DFT results

1. NaSr3SbO6 (R-3c), at T = 600 K: r2SCAN lattice thermal conductivity 2.6 W/(m K), isotopically pure lattice thermal conductivity 2.6 W/(m K), lattice thermal conductivity in 100 nm grains 2.1 W/(m K), lattice thermal diffusivity 0.95 mm²/s, isochoric heat capacity 2.70 MJ/(m³ K), heat capacity weighted anharmonic linewidth percent of frequency 4.3
2. MnInAlS4 (I-4), at T = 600 K: r2SCAN lattice thermal conductivity (a) 3.4 W/(m K), lattice thermal conductivity (b) 3.4 W/(m K), lattice thermal conductivity (c) 3.8 W/(m K)
3. YCrSeO6 (P-31c), at T = 300 K: r2SCAN+U lattice thermal conductivity 13 W/(m K), isotopically pure lattice thermal conductivity 13 W/(m K), lattice thermal conductivity in 100 nm grains 8.3 W/(m K), lattice thermal diffusivity 4.9 mm²/s, isochoric heat capacity 2.58 MJ/(m³ K), heat capacity weighted anharmonic linewidth percent of frequency 0.82
4. ZnNiPt2O6 (Cmmm), at 600 K: r2SCAN+U lattice thermal conductivity (a) 10 W/(m K), lattice thermal conductivity (b) 8.0 W/(m K), lattice thermal conductivity (c) 14 W/(m K)
5. Ca3IrO6 (R-3), at 600 K: r2SCAN lattice thermal conductivity 3.7 W/(m K), isotopically pure lattice thermal conductivity 3.7 W/(m K), lattice thermal conductivity in 100 nm grains 2.8 W/(m K), lattice thermal diffusivity 1.3 mm²/s, isochoric heat capacity 2.80 MJ/(m³ K), heat capacity weighted anharmonic linewidth percent of frequency 3.5
6. Ba2CaMgAl2F14 (C2/c), at 300 K: r2SCAN lattice thermal conductivity 1.5 W/(m K), isotopically pure lattice thermal conductivity 1.5 W/(m K), lattice thermal conductivity in 100 nm grains 1.4 W/(m K), lattice thermal diffusivity 0.58 mm²/s, isochoric heat capacity 2.64 MJ/(m³ K), heat capacity weighted anharmonic linewidth percent of frequency 3.2
7. YInSe3 (R3m), at 300 K: r2SCAN+rVV10 lattice thermal conductivity (a) 8.6 W/(m K), lattice thermal conductivity (b) 8.6 W/(m K), lattice thermal conductivity (c) 1.7 W/(m K)
8. GaTe (R-3m), at T = 300 K: r2SCAN+rVV10 lattice thermal conductivity 9.7 W/(m K), isotopically pure lattice thermal conductivity 10 W/(m K), lattice thermal conductivity in 100 nm grains 5.0 W/(m K), lattice thermal diffusivity 7.5 mm²/s, isochoric heat capacity 1.30 MJ/(m³ K), heat capacity weighted anharmonic linewidth percent of frequency 0.70 [lab value: GaTe (C2/m): thermal conductivity 8 W/(m K) (single crystal, 300 K, laser flash)]
9. Mn2CrSbO6 (P2_1/c), at T = 600 K: r2SCAN+U lattice thermal conductivity (a) 2.2 W/(m K), lattice thermal conductivity (b) 2.3 W/(m K), lattice thermal conductivity (c) 2.4 W/(m K)
10. Ca2GaVO6 (P2_1/c), at T = 300 K: r2SCAN lattice thermal conductivity 4.1 W/(m K), isotopically pure lattice thermal conductivity 4.1 W/(m K), lattice thermal conductivity in 100 nm grains 3.5 W/(m K), lattice thermal diffusivity 1.4 mm²/s, isochoric heat capacity 3.03 MJ/(m³ K), heat capacity weighted anharmonic linewidth percent of frequency 4.0
11. RbZn4As3 (P4/mmm), at T = 300 K: r2SCAN lattice thermal conductivity (a) 2.0 W/(m K), lattice thermal conductivity (b) 2.0 W/(m K), lattice thermal conductivity (c) 0.55 W/(m K) [lab value: RbZn4As3 (P4/mmm): thermal conductivity 1.61 W/(m K) (polycrystal, doped, 97% dense, 312 K, less the electrons' part, laser flash)]
12. Mg14CdZnO16 (P4/mmm), at T = 600 K: r2SCAN lattice thermal conductivity (a) 7.8 W/(m K), lattice thermal conductivity (b) 7.8 W/(m K), lattice thermal conductivity (c) 7.9 W/(m K)
13. KErS2 (R-3m), at T = 600 K: r2SCAN+rVV10 lattice thermal conductivity (a) 3.0 W/(m K), lattice thermal conductivity (b) 3.0 W/(m K), lattice thermal conductivity (c) 1.6 W/(m K)
14. Ni3P2Se8 (P-3m1), at T = 600 K: r2SCAN+rVV10 lattice thermal conductivity (a) 0.98 W/(m K), lattice thermal conductivity (b) 0.98 W/(m K), lattice thermal conductivity (c) 0.75 W/(m K)
15. AlCrSe3 (Pnma), at T = 300 K: r2SCAN lattice thermal conductivity 12 W/(m K), isotopically pure lattice thermal conductivity 13 W/(m K), lattice thermal conductivity in 100 nm grains 6.0 W/(m K), lattice thermal diffusivity 7.8 mm²/s, isochoric heat capacity 1.58 MJ/(m³ K), heat capacity weighted anharmonic linewidth percent of frequency 0.61
16. Na5Nd4Si4O16F (I-4), at 300 K: r2SCAN lattice thermal conductivity (a) 0.91 W/(m K), lattice thermal conductivity (b) 0.91 W/(m K), lattice thermal conductivity (c) 1.2 W/(m K)